Simulation summary

* CoP3 (space group Im-3): HSE06+D3 bulk modulus B 176 GPa [lab value: bulk modulus 152 GPa (skutterudite)]
* CoBr2 (space group P-3m1): PBE+U ε_inf 3.80
* Ti2InC MAX phase: revPBE+D3 bulk modulus B 146 GPa [lab value: bulk modulus 148 GPa (211 MAX phase, hexagonal, powder, 300 K, high-pressure synchrotron XRD in DAC)]
* chalcopyrite CuGaS2: r2SCAN elastic tensor component C33 120 GPa, elastic tensor component C44 54.4 GPa, elastic tensor component C66 54.8 GPa
* C15 ZrCo2 (space group Fd-3m): vdW-DF2 heat of formation -0.32 eV atom⁻¹ [lab value: formation enthalpy -107 kJ/mol, or -0.371 eV/atom (298 K, direct synthesis calorimetry)]
* TbMnO3 (space group Pnma): HSE06 (remark: in its own antiferromagnetic order; 4f moments left out) magnetic moment 0.00 Bohr magnetons per atom
* Ag2PdO2 (space group Immm): r2SCAN heat of formation -0.31 eV atom⁻¹
* alpha-SnS: RPBE lattice constant a 12.230 Å, b 4.024 Å, c 4.729 Å [lab value: a = 11.4, b = 4.091, c = 4.21 Å (diffraction, on the paper's own axes)]